Formula  Space group  Case  Functional  Result  measured
La2Y2Rh3  C2/m  spin-orbit: if heavy  DFT-r2SCAN  electrical resistivity due to phonon scattering at 300 K along the least resistive direction 42.34 μΩ-cm; ratio of the largest to the smallest principal resistivity 1.68; phonon-limited resistivity at 77 K from the Ziman formula (r2SCAN, including any spin-orbit correction) 12.58 μΩ-cm; relative increase in electron-phonon resistivity with temperature at 300 K in r²SCAN (spin-orbit correction included, if any) 0.341 % per K; r2SCAN Drude scattering time τ of electrons at 300 K, including any SOC correction 8.6 fs; unscreened free-carrier plasma energy (r2SCAN meta-GGA, any SOC correction included) 3.17 eV  -
AgAs3  R-3m  -  DFT-PBEsol  electrical resistivity due to phonon scattering at 300 K along the least resistive direction 19.84 μΩ-cm; ratio of the largest to the smallest principal resistivity 1.10; electron-phonon resistivity at 77 K in the Ziman approximation 4.18 μΩ-cm; temperature coefficient of resistivity (TCR) due to electron-phonon scattering at 300 K 0.345 % per K; electron momentum relaxation time at 300 K (Drude model) 3.6 fs; PBEsol plasma energy 8.18 eV  -
Ba5O4  I4/m  -  DFT-r2SCAN  electrical resistivity due to phonon scattering at 300 K along the least resistive direction 27.10 μΩ-cm  -
KAg3Al2  Cmcm  -  DFT-r2SCAN  electrical resistivity due to phonon scattering at 300 K along the least resistive direction 14.87 μΩ-cm  -
PdBi  P63/mmc  -  DFT-r2SCAN  electrical resistivity due to phonon scattering at 300 K along the least resistive direction 10.43 μΩ-cm  -
rock salt ScS  Fm-3m  -  DFT-PBEsol  electrical resistivity due to phonon scattering at 300 K along the least resistive direction 24.64 μΩ-cm; ratio of the largest to the smallest principal resistivity 1.00; electron-phonon resistivity at 77 K in the Ziman approximation 3.78 μΩ-cm; temperature coefficient of resistivity (TCR) due to electron-phonon scattering at 300 K 0.364 % per K; electron momentum relaxation time at 300 K (Drude model) 4.3 fs; PBEsol plasma energy 6.81 eV  -
FePd8  I4/mmm  -  DFT-PBEsol  electrical resistivity due to phonon scattering at 300 K along the least resistive direction 5.65 μΩ-cm  -
WC-type VN  P-6m2  -  DFT-PBEsol  electrical resistivity due to phonon scattering at 300 K along the least resistive direction 18.69 μΩ-cm; ratio of the largest to the smallest principal resistivity 1.04; electron-phonon resistivity at 77 K in the Ziman approximation 0.54 μΩ-cm; temperature coefficient of resistivity (TCR) due to electron-phonon scattering at 300 K 0.579 % per K; electron momentum relaxation time at 300 K (Drude model) 82.3 fs; PBEsol plasma energy 1.77 eV  VN (Fm-3m): plasma energy = 8.04 eV (film, 295 K, Drude-Lorentz fit to published optical spectra)
Ti2AlGe3  Amm2  -  DFT-r2SCAN  electrical resistivity due to phonon scattering at 300 K along the least resistive direction 13.92 μΩ-cm  -
Ta3SiC  Cmcm  -  DFT-PBEsol  electrical resistivity due to phonon scattering at 300 K along the least resistive direction 22.07 μΩ-cm; ratio of the largest to the smallest principal resistivity 2.49; electron-phonon resistivity at 77 K in the Ziman approximation 5.15 μΩ-cm; temperature coefficient of resistivity (TCR) due to electron-phonon scattering at 300 K 0.391 % per K; electron momentum relaxation time at 300 K (Drude model) 9.4 fs; PBEsol plasma energy 3.86 eV  -
Zr6Tc5Au  P-3m1  -  DFT-PBEsol  electrical resistivity due to phonon scattering at 300 K along the least resistive direction 18.61 μΩ-cm; ratio of the largest to the smallest principal resistivity 1.24; electron-phonon resistivity at 77 K in the Ziman approximation 2.76 μΩ-cm; temperature coefficient of resistivity (TCR) due to electron-phonon scattering at 300 K 0.366 % per K; electron momentum relaxation time at 300 K (Drude model) 13.3 fs; PBEsol plasma energy 4.30 eV  -
V  Im-3m  -  DFT-PBEsol  electrical resistivity due to phonon scattering at 300 K along the least resistive direction 22.14 μΩ-cm; ratio of the largest to the smallest principal resistivity 1.00; electron-phonon resistivity at 77 K in the Ziman approximation 2.99 μΩ-cm; temperature coefficient of resistivity (TCR) due to electron-phonon scattering at 300 K 0.371 % per K; electron momentum relaxation time at 300 K (Drude model) 3.1 fs; PBEsol plasma energy 8.43 eV  plasma energy = 5.2 eV
Nb2Cu  P4/nmm  -  DFT-r2SCAN  electrical resistivity due to phonon scattering at 300 K along the least resistive direction 23.08 μΩ-cm  -
ScMg2Rh3  P4/mmm  spin-orbit: if heavy  DFT-r2SCAN  electrical resistivity due to phonon scattering at 300 K along the least resistive direction 4.29 μΩ-cm; ratio of the largest to the smallest principal resistivity 1.05; phonon-limited resistivity at 77 K from the Ziman formula (r2SCAN, including any spin-orbit correction) 0.71 μΩ-cm; relative increase in electron-phonon resistivity with temperature at 300 K in r²SCAN (spin-orbit correction included, if any) 0.363 % per K; r2SCAN Drude scattering time τ of electrons at 300 K, including any SOC correction 30.5 fs; unscreened free-carrier plasma energy (r2SCAN meta-GGA, any SOC correction included) 6.02 eV  -
Fe2Co4GaSi  P4/mmm  -  DFT-PBEsol  electrical resistivity due to phonon scattering at 300 K along the least resistive direction 6.46 μΩ-cm; mean current spin polarization ⟨P⟩ (e-ph scattering only) 77 %; magnitude of the mean phonon-limited current spin polarization 77 %; largest phonon-limited transport spin polarisation along any direction 77 %  -
Heusler Co2ZrSn  Fm-3m  -  DFT-PBEsol  electrical resistivity due to phonon scattering at 300 K along the least resistive direction 29.82 μΩ-cm; mean current spin polarization ⟨P⟩ (e-ph scattering only) 100 %; magnitude of the mean phonon-limited current spin polarization 100 %; largest phonon-limited transport spin polarisation along any direction 100 %  -